Simulation summary

1. trigonal GeBiGa3Te7 (No. 156), +1.5% biaxial strain in the (0001) plane: rVV10 volume 30 Å³ per atom
2. WMoSe2Te2 (P3m1), +1.5% uniaxial strain along [11-20], other dimensions held: RPBE (remark: doubtful) mean electron mass 0.59 electron masses
3. tetragonal CuInGeS4 (No. 82), +1.2% biaxial strain in the (001) plane: CHGNet 0.3.0 (machine-learned potential) volume 23 Å³ per atom
4. hexagonal TiS2 (No. 194), -1.5% uniaxial strain along [0001]: DFT-LDA energy relative to the unstrained cell 0.513 meV/atom, uniaxial stress, positive in tension -0.466 GPa
5. monoclinic WGeSi (No. 8), +3% uniaxial strain along [010], other dimensions held: DFT-LDA (remark: doubtful) density of states within about 0.2 eV of the Fermi level 0.154 states/eV per atom
6. tetragonal Ba2SrSn3O9 (No. 123), +1.5% biaxial strain in the (001) plane: rigid-ion Morse (force field) volume 14 Å³ per atom
7. monoclinic W4S3Se2Te3 (No. 6), -1.5% biaxial strain in the (001) plane: optB88-vdW energy relative to the unstrained cell 6.751 meV/atom, mean in-plane stress, positive in tension -3.132 GPa
8. CuO (P42/mmc): GGA-PBEsol density of states within about 0.2 eV of the Fermi level 0.548 states/eV per atom, mean Fermi velocity 3.050 10⁵ m/s
9. tetragonal TiMoCoAl5 (No. 123): GGA-PBE bulk modulus 135 GPa
10. trigonal In2Ga3AlN6 (No. 156): PBE0@PBE calculated smallest direct gap 2.474 eV
11. Mo4Se5S3 (Cm): rev-vdW-DF2 (remark: doubtful) mean electron mass 0.62 electron masses
12. tetragonal Pb2HfZrO6 (No. 123): r²SCAN (remark: doubtful) hole mass (harmonic mean over directions) 0.506 m_e
13. rhombohedral ZrTi2Nb2N5 (No. 160), -1.2% uniaxial strain along [0001]: r²SCAN (remark: doubtful: the k-mesh, or the interpolation on it, may be too coarse) density of states within about 0.2 eV of the Fermi level 0.431 states/eV per atom
14. tetragonal NaAuB2Te4 (No. 97), on the lattice of NaAgB2Te4: PBE+D3(BJ) density of states within about 0.2 eV of the Fermi level 0.240 states/eV per atom
15. cubic NiCu (No. 221), at 12 GPa: WC (remark: doubtful) density of states within about 0.2 eV of the Fermi level 1.214 states/eV per atom, spin polarisation near the Fermi level -36.81 %
16. tetragonal BaSrHf2O6 (No. 123), at 4.5 GPa: r²SCAN (remark: doubtful) volume 14 Å³ per atom
17. trigonal MoReSe3Te (No. 156), at 6 GPa: rev-vdW-DF2 net moment 0.0 μB per atom
18. tetragonal SrRuO3 (No. 140), +1.5% biaxial strain in the (110) plane, other dimensions held: GGA-PBEsol density of states within about 0.2 eV of the Fermi level 0.511 states/eV per atom, spin polarisation near the Fermi level -20.75 %, largest spin moment on one atom 1.191 μB, energy relative to the unstrained cell 6.552 meV/atom, mean in-plane stress, positive in tension 6.143 GPa [measured: unstrained SrRuO3 (Pnma): ordered moment 1.4 μB (for Ru, neutron powder diffraction)]
19. BiSbTe3, 2D sheet: DFT-LDA lattice constant a 4.262 Å, mean distance to the nearest neighbour 3.023 Å, height between the outermost atoms 7.404 Å, shortest distance from Bi to its first shell of neighbours 3.019 Å, longest distance from Bi to its first shell of neighbours 3.203 Å
20. rhombohedral InB4P5 (No. 160): rev-vdW-DF2 calculated band gap 0.0 eV
21. zinc-blende ZnO, -3% uniaxial strain along [111]: GGA-PBEsol lattice constant a 4.542 Å, density 5.774 g/cm³, mean distance to the nearest neighbour 1.966 Å, shortest distance from Zn to its first shell of neighbours 1.966 Å, longest distance from Zn to its first shell of neighbours 1.968 Å, mean transverse strain 0.933 % [measured: unstrained ZnO (zinc blende, F-43m): a = 4.463 Å; unstrained ZnO (zincite, P63mc): density 5.68 g/cm³ (specific gravity)]
22. rhombohedral MgGa2P2 (No. 166), on the lattice of MgGa2As2: GGA-PBE lowest optical phonon at the zone centre (negative if imaginary) 78.45 cm⁻¹
23. orthorhombic SiCO4 (No. 65): PBE+D3(BJ) mean electron mass 0.54 electron masses
24. tetragonal TaMoCuAl5 (No. 123), -3% biaxial strain in the (001) plane: r²SCAN density of states within about 0.2 eV of the Fermi level 0.277 states/eV per atom, energy relative to the unstrained cell 32.93 meV/atom, mean in-plane stress, positive in tension -12.51 GPa
25. trigonal InAlN2 (No. 156), +1% biaxial strain in the (0001) plane: revPBE energy relative to the unstrained cell 2.322 meV/atom, mean in-plane stress, positive in tension 2.658 GPa
26. tetragonal Li2TiMoO6 (No. 123): GGA-PBE (remark: doubtful) density of states within about 0.2 eV of the Fermi level 0.064 states/eV per atom
27. hexagonal MnB2 (No. 191): GGA-PBE (remark: not the ground state) bulk modulus 264 GPa [measured: bulk modulus 169.9 GPa (powder, X-ray diffraction in a diamond anvil cell)]
28. orthorhombic Ta2W2C3N (No. 42), -4.5% biaxial strain in the (001) plane, other dimensions held: PET-MAD-S 1.6 (machine-learned potential) energy relative to the unstrained cell 106.2 meV/atom, mean in-plane stress, positive in tension -39.38 GPa
29. hexagonal MoSi2 (No. 191): LDA (VWN)+SOC density of states at the Fermi level 0.502 states/eV per atom
30. MnFe2Co4Ni5 (Pmmm), +3.6% uniaxial strain along [001]: GGA-PBEsol volume 11 Å³ per atom
31. tetragonal MoCSi (No. 107), +2% biaxial strain in the (001) plane: r²SCAN volume 13 Å³ per atom
32. CuPt-ordered InGaAs2: PET-MAD-S 1.6 (machine-learned potential) lowest optical phonon at the zone centre (negative if imaginary) 52.57 cm⁻¹